How well do first-principles methods describe C12H8Hg2I4N6 (P-1)?

### Volume
| source | value | notes |
|---|---|---|
| r2SCAN+rVV10 | 15.31 Å³/atom | calculated |
| lab | 16.13 Å³/atom | 298 K, diffraction |